Computed values

| formula | space group | system | theory | remark | result | experiment |
|---|---|---|---|---|---|---|
| Al2AsP | P-4m2 | - | DFT (PBE) | doubtful: it includes the strain energy of another functional's geometry | energy of mixing from AlAs and AlP in the F-43m structure 7.870 meV/atom | - |
| KH | Fm-3m | - | WC | - | calculated band gap 3.3 eV | - |
| ZnSiN$_2$ | R3m | -1.5% biaxial strain in the (0001) plane | DFT (PBEsol) | - | strain normal to the (0001) plane 0.797 % | - |
| zinc-blende GaAs | - | - | DFT (PBEsol) | - | shear modulus (Hill average) 43.20 GPa; Young's modulus (Hill average) 107.3 GPa; elastic constant C11 109.5 GPa; elastic constant C12 49.29 GPa; elastic constant C44 55.06 GPa | shear modulus 46.6 GPa, Young's modulus 120 GPa (zincblende), C11 117.6 GPa (single crystal), C12 53.8 GPa (zinc blende, 300 K), C44 59.4 GPa (at room temperature, on a single crystal) |
| Ba$_2$AlTaO$_6$ | Fm$\bar{3}$m | - | MACE-MPA-0 (machine-learned potential) | without LO-TO splitting | highest zone-center phonon frequency 742 cm-1 | - |
| delafossite CuInO$_2$ | R$\bar{3}$m | - | MS2 | - | calculated band gap 0.4 eV | - |
| Pb$_2$CdTe$_3$ | P$\bar{3}$m1 | - | PET-OMAD-S (machine-learned potential) | - | shear modulus (Hill average) 16.97 GPa; Young's modulus (Hill average) 45.01 GPa; elastic constant C11 63.74 GPa; elastic constant C12 31.39 GPa; elastic constant C13 35.26 GPa; elastic constant C33 57.96 GPa | - |
| rhombohedral GeTe | - | - | DFT (r2SCAN) | - | calculated band gap 0.6 eV | optical gap 0.8 eV (crystalline, approximate absorption edge, probably Burstein-shifted above the true gap) |
| antifluorite Mg$_2$Ge | - | - | SCAN | without LO-TO splitting | highest zone-center phonon frequency 261 cm-1 | - |
| α-WC | - | at 5 GPa | DFT (PBEsol) | without LO-TO splitting | highest zone-center phonon frequency 633 cm-1 | - |
| ScInN2 | P4/nmm | 2 + 2 superlattice | DFT (LDA) | - | formation energy -1.1 eV/atom | - |
| L12 ScAl$_3$ | Pm$\bar{3}$m | - | DFT (PBEsol) | - | elastic constant C44 76.05 GPa; Poisson's ratio (Hill average) 0.183; longitudinal speed of sound in a polycrystal 7.827 km/s; transverse speed of sound in a polycrystal 4.874 km/s; elastic Debye temperature 624.1 K | Poisson's ratio 0.201 |